Calculated properties

Ge2Si (space group Imm2) was studied in HSE06, where its calculated bandgap energy equals 1.0 eV.
Within GLLB-SC, Mg2ZnO3 (space group Immm) is found to have a calculated bandgap energy of 5.3 eV.
Ga4Te2SeS (space group R3m) was studied in r2SCAN+D3(BJ), where its calculated bandgap energy equals 1.0 eV.
BaSrBi2O2Te3 (space group Cm) was studied in GGA-PBEsol, where its calculated bandgap energy equals 1.1 eV.
Within rVV10, Sr2Bi2O7 (space group Imma) (-2.4% strain applied along the [001] axis) is found to have a calculated bandgap energy of 0.5 eV.
Within GGA-PBEsol, Fe3Zn (space group R-3m) is found to have a calculated bandgap energy of 0.0 eV.
Pb3ZnSTe2Se (space group Pm) (-1.2% strain applied along the [001] axis) was studied in HSE06, where its calculated bandgap energy equals 1.2 eV.
Within HSE06, BaOs2O6 (space group P-31m) is found to have a calculated bandgap energy of 0.0 eV.
Within r2SCAN+D4, CuAuC8N6 (space group Cm) is found to have a calculated bandgap energy of 3.1 eV.
Sr6SSe3Te2 (space group C2/m) was studied in PBE0+SOC, where its calculated bandgap energy equals 3.2 eV.
Within GW (G0W0@r2SCAN), GaAl2As3 (space group C2221) (at the lattice parameters of GaAl2P3) is found to have a calculated bandgap energy of 1.9 eV.
CuAsS (space group P-3m1) (biaxial ε_∥ = -2.4%, (10-10) plane) was studied in HISS, where its calculated bandgap energy equals 0.0 eV.
Ag2Au2SnSb (space group P4mm) was studied in TPSS, where its calculated bandgap energy equals 0.0 eV.
Within r2SCAN+D3(BJ)-ATM, NbV3CN3 (space group P3m1) is found to have a calculated bandgap energy of 0.0 eV.
wurtzite ZnTe (sheared by +1.12% between the [1-100] and [11-20] axes) was studied in GGA-PBEsol, where its calculated bandgap energy equals 1.2 eV. In experiments on ZnTe (P63mc), the band gap is 2.3 eV (nanostructure, micro-photoluminescence of single nanowires at room temperature).
Within DD-r2SCANH, RbBaAs (space group P4/nmm) is found to have a calculated bandgap energy of 1.7 eV.
MgYCuP2 (space group P3m1) was studied in HSEsol, where its calculated bandgap energy equals 0.7 eV.
Li3GaP2O8 (space group C2/m) was studied in GGA-PBEsol, where its calculated bandgap energy equals 4.2 eV.
Within HSE06, Ba3Bi4O9 (space group R32) is found to have a calculated bandgap energy of 2.3 eV.
Within HSE06, InGa4P2As3 (space group R3m) (P = 3 GPa) is found to have a calculated bandgap energy of 1.7 eV.
Zr4ZnGa (space group I422) was studied in HISS, where its calculated bandgap energy equals 0.0 eV.
Mo5RuPtAl (space group Pmm2) was studied in HSE06, where its calculated bandgap energy equals 0.0 eV.
Ba3Sn2O7 (space group Cmmm) (biaxial ε_∥ = +2%, (001) plane) was studied in optB88-vdW, where its calculated bandgap energy equals 1.8 eV.
Within GGA-PBEsol, PdCd2Au (space group Fmmm) is found to have a calculated bandgap energy of 0.0 eV.
CuGaO2 (space group C2/m) was studied in HSE06, where its calculated bandgap energy equals 2.4 eV. In experiments on CuGaO2 (phase not stated), the optical gap is 3.6 eV (direct absorption edge, at F and L points).
Within HSE06, Ti2PdNiZn2In2 (space group P-4m2) (at the lattice parameters of Zr2PdNiZn2In2) is found to have a calculated bandgap energy of 0.0 eV.
ScBi3Se4Cl4 (space group Cm) was studied in HSE06+D3(BJ), where its calculated bandgap energy equals 2.2 eV.
SnO (space group Pca21) (P = 6 GPa) was studied in rVV10, where its calculated bandgap energy equals 1.3 eV. Measurements on SnO (P4/nmm) at ambient pressure find a band gap of 0.7 eV.
Within HSE06, LiAgGa2S4 (space group I-42m) is found to have a calculated bandgap energy of 2.6 eV.
GaAl3As2Sb2 (space group P3m1) (sheared by +1.12% between the [0001] and [11-20] axes) was studied in HSE06, where its calculated bandgap energy equals 0.4 eV.
Cd2MgSTe2 (space group I-4m2) was studied in PBEsol0, where its calculated bandgap energy equals 2.5 eV.
CsGaTe2 (space group P-1) was studied in vdW-DF3-opt2, where its calculated bandgap energy equals 1.3 eV.